We ran PBE0 on orthorhombic LaFeO<sub>3</sub> (Pnma, orthorhombic) (geometry optimized at the r²SCAN+U level) and found that its calculated E<sub>gap</sub> is 4.41 eV.

We ran HLE17 on AgAlTe2 (I-42d) (on the r2SCAN+rVV10 structure) and found that its calculated E<sub>gap</sub> is 1.81 eV. As measured, AgAlTe2 (I-42d) has a band gap of 2.27 eV (300 K, room-temperature measurement quoted from Tell et al.).

When Ba<sub>2</sub>ZnV<sub>2</sub>O<sub>8</sub> (P2<sub>1</sub>/c, monoclinic) (geometry optimized with r2SCAN) is calculated with CAM-B3LYP, the calculated E<sub>gap</sub> is 8.35 eV.

When spinel MnV<sub>2</sub>O<sub>4</sub> is calculated with HSEsol, the calculated E<sub>gap</sub> is 2.26 eV.

We ran G0W0 from r²SCAN+U with spin-orbit coupling on NiO (Fm-3m) (on the r2SCAN+U structure) and found that its calculated E<sub>gap</sub> is 4.40 eV. When it is measured, the band gap is 4.2 eV (rocksalt).

We ran HSEsol on Sn<sub>2</sub>P<sub>2</sub>Se<sub>6</sub> (P2<sub>1</sub>/c, monoclinic) and found that its calculated E<sub>gap</sub> is 1.63 eV. As measured, Sn2P2Se6 (P21/c) has a band gap of 1.73 eV (single crystal).

When KFeO2 (Pbca) is calculated with HSEsol, the calculated E<sub>gap</sub> is 4.70 eV.

When Cd<sub>4</sub>As<sub>2</sub>I<sub>3</sub> (Pa-3, cubic) is calculated with AM05, the calculated E<sub>gap</sub> is 1.35 eV.

When alpha-V<sub>2</sub>O<sub>5</sub> is calculated with BEEF-vdW, the calculated E<sub>gap</sub> is 2.05 eV. Experiment gives it an optical gap of 2.38 eV (orthorhombic layered (Pmmn), optical reflectance).

When Cs<sub>2</sub>HgSn<sub>3</sub>S<sub>8</sub> (P2<sub>1</sub>2<sub>1</sub>2<sub>1</sub>, orthorhombic) (structure from r2SCAN with the rVV10 vdW correction) is calculated with DD-RSH-CAM with spin-orbit coupling, the calculated E<sub>gap</sub> is 3.36 eV. Experiment gives it a band gap of 2.72 eV (orthorhombic).

When halite (NaCl) is calculated with vdW-DF-cx, the calculated E<sub>gap</sub> is 5.19 eV. As measured, it has a band gap of 8.97 eV.

When Li<sub>2</sub>GeO<sub>3</sub> (Cmc2<sub>1</sub>, orthorhombic) is calculated with B3LYP, the calculated E<sub>gap</sub> is 5.89 eV. Experimentally, it has an optical gap of 6.0 eV.

When Cs3Bi2I6Cl3 (P-3m1) (on the r2SCAN+rVV10 structure) is calculated with DD-RSH-CAM with spin-orbit coupling, the calculated E<sub>gap</sub> is 2.68 eV. Measurements on Cs3Bi2I6Cl3 (P-3m1) find an optical gap of 2.07 eV.

We ran PBE+D3 on InSb<sub>2</sub>Se<sub>4</sub>Br (C2/m, monoclinic) and found that its calculated E<sub>gap</sub> is 0.96 eV. Measurements on it find a band gap of 1.35 eV (UV-vis diffuse reflectance).

We ran r²SCAN+rVV10 on ilmenite NaBiO<sub>3</sub> (R-3, rhombohedral) and found that its calculated E<sub>gap</sub> is 1.72 eV. When NaBiO3 (R-3) is measured, the band gap is 2.53 eV.

We ran r²SCAN0 on CsBi<sub>3</sub>Se<sub>5</sub> (Pnma, orthorhombic) and found that its calculated E<sub>gap</sub> is 2.24 eV.

When K<sub>2</sub>AgIn<sub>3</sub>Se<sub>6</sub> (C2/c, monoclinic) (structure from r2SCAN with the rVV10 vdW correction) is calculated with G0W0 from r²SCAN, plus r²SCAN's shift by spin-orbit coupling, the calculated E<sub>gap</sub> is 2.44 eV.

When cubic BN is calculated with LAK, the calculated E<sub>gap</sub> is 5.50 eV. In experiments on it, the band gap is 6.27 eV (β, indirect).

We ran vdW-DF2 on BaH2 (Pnma) and found that its calculated E<sub>gap</sub> is 3.26 eV.

When Pb<sub>2</sub>VO<sub>2</sub>(SeO<sub>3</sub>)<sub>2</sub>Cl (P2<sub>1</sub>, monoclinic) (geometry optimized with r2SCAN) is calculated with B3LYP, the calculated E<sub>gap</sub> is 2.82 eV. When Pb2VO2(SeO3)2Cl (monoclinic) is measured, the band gap is 2.41 eV.

We ran r²SCANh on cubic Li<sub>2</sub>S and found that its calculated E<sub>gap</sub> is 4.44 eV.

When Ba3P3O10Cl (Pca21) (on the r2SCAN structure) is calculated with an optimally tuned hybrid with spin-orbit coupling, the calculated E<sub>gap</sub> is 8.86 eV.

When NaCl-type GdN is calculated with vdW-DF3-opt2, the calculated E<sub>gap</sub> is 0.00 eV. In experiments on GdN (Fm-3m), the band gap is 0.95 eV (film, 95 nm, optical absorption).

When Sr<sub>2</sub>SnS<sub>3</sub>F<sub>2</sub> (Pnma, orthorhombic) is calculated with HSE06+D3, the calculated E<sub>gap</sub> is 3.28 eV. When Sr2SnS3F2 (orthorhombic) is measured, the band gap is 3.06 eV.